First-principles data

CaTlTeI, sulfur replacing iodine in a sheet, 1 in 9 by r2SCAN (remark: doubtful) -> ionization energy 6.21 eV
Sn2PtS6 (space group C2/m), sheet, 2 layers by HSE06@PBE -> ionization energy 6.90 eV
Hf$_2$TiS$_4$Se$_2$ (space group C2/m, No. 12), two-dimensional crystal, 1 layer by HSE06+D3 -> ionization energy 6.28 eV
MgAuP (space group P3m1, No. 156), (11$\bar{2}$0) facet, 8.2 Å film by HISS+SOC (remark: doubtful: this k-mesh is coarse for a metal) -> ionization energy 4.67 eV
ordered Si$_{0.5}$Sn$_{0.5}$ (space group P4$_3$22, No. 95), (001) facet, 7.4 Å film, hydrogen-capped by LAK -> ionization energy 5.47 eV
ScAgP$_2$Se$_6$ (space group P$\bar{3}$1c, No. 163), two-dimensional crystal, 3 layers by LDA (remark: doubtful: the cell may not be fully relaxed) -> ionization energy 5.75 eV
BiAsSe$_3$ (space group R3m, No. 160), two-dimensional crystal, 3 layers by HSE06 -> ionization energy 5.81 eV
ZrPt2Se5Te (space group Cm), sheet, 1 layer by r²SCAN+rVV10 (remark: doubtful) -> ionization energy 5.38 eV
ordered Ga$_{0.2}$Al$_{0.8}$Sb (space group I$\bar{4}$m2, No. 119), (100) facet, 6.5 Å film by PBEsol -> ionization energy 4.78 eV
GaSeF (space group Pnnm), sheet, 2 layers by PBEsol+D3(BJ) -> ionization energy 7.68 eV
Na4LiI5 (space group Immm), (001) surface, 11.2 Å film by WC -> ionization energy 5.44 eV
Li$_2$BaCaP$_2$ (space group P$\bar{3}$m1, No. 164), (11$\bar{2}$0) facet, 6.6 Å film by SCAN+rVV10 -> ionization energy 3.52 eV
Cd3Zn2S2Te3 (space group Imm2), (100) surface, 6.4 Å film by LDA -> ionization energy 5.16 eV
BaCuSeF (space group P4/nmm, No. 129), (100) facet, 4.2 Å film by PBEsol -> ionization energy 3.63 eV; vs lab value: BaCuSeF (P4/nmm): ionisation energy = 5.17 eV (film, XPS/UPS)
neptunium triiodide (NpI$_3$) (space group P6$_3$/m, No. 176), (0001) facet, 9.1 Å film by HSE06 (remark: not the ground state) -> ionization energy 6.51 eV
scandium oxyiodide (ScOI), sulfur replacing oxygen (site 2 of 2) in a sheet, 1 in 8 by r2SCAN (remark: doubtful) -> ionization energy 6.17 eV
Cs$_2$In$_2$As$_2$O (space group C2/m, No. 12), (010) facet, 10.8 Å film by PBEsol -> ionization energy 3.87 eV
YBiO$_3$ (space group R$\bar{3}$, No. 148), (0001) facet, 19.7 Å film by MS1 -> ionization energy 6.18 eV
SrTeO4 (space group P2/c), (010) surface, 12.1 Å film by TPSS -> ionization energy 5.43 eV
InAl$_4$As$_3$Sb$_2$ (space group Imm2, No. 44), (100) facet, 8.4 Å film by PBEsol -> ionization energy 4.87 eV
RhClI$_2$ (space group C2/m, No. 12), two-dimensional crystal, 1 layer by r2SCAN -> ionization energy 5.98 eV
Cd$_5$ZnSe$_6$ (space group P31m, No. 157), (10$\bar{1}$0) facet, 6.4 Å film by PBEsol -> ionization energy 5.78 eV
Ge$_5$Si (space group P2$_1$/m, No. 11), (010) facet, 8.0 Å film, hydrogen-capped by HISS -> ionization energy 5.03 eV
ordered CdS$_{0.4}$Se$_{0.6}$ (space group Imm2, No. 44), (100) facet, 6.3 Å film by PBEsol -> ionization energy 5.71 eV
magnesium bismuthide (Mg$_3$Bi$_2$) (space group R$\bar{3}$c, No. 167), (0001) facet, 8.6 Å film by PBEsol -> ionization energy 4.40 eV
NbMo$_2$Se$_6$, neutral vacant selenium site (next to 1 Mo and 2 Nb) in a sheet, 27-atom cell by HSE06+SOC (remark: doubtful) -> ionization energy 5.73 eV
CdO (space group P63/mmc), (10-10) surface, 10.0 Å film by r²SCAN+D4+SOC -> ionization energy 5.28 eV
Rb2Na3Br5 (space group C2/m), (010) surface, 8.9 Å film by LDA -> ionization energy 5.43 eV
SbAlTe$_3$ (space group P2$_1$/m, No. 11), (010) facet, 8.1 Å film by LDA -> ionization energy 5.46 eV
Pb3Sn2Se5, (010) film, about 9 Å thick ({100} on the underlying cubic axes), with Zn for the outermost Sn by r2SCAN -> ionization energy 4.63 eV
SrAgCrTe$_3$ (space group P2$_1$/m, No. 11), (010) facet, 8.4 Å film by PBEsol -> ionization energy 4.21 eV
ordered GeS$_{0.5}$Se$_{0.5}$ (space group Pmc2$_1$, No. 26), two-dimensional crystal, 3 layers by LDA (remark: doubtful) -> ionization energy 4.58 eV; vs lab value: GeS0.5Se0.5 (alloy, Pnma): ionisation energy = 5.6 eV (XPS)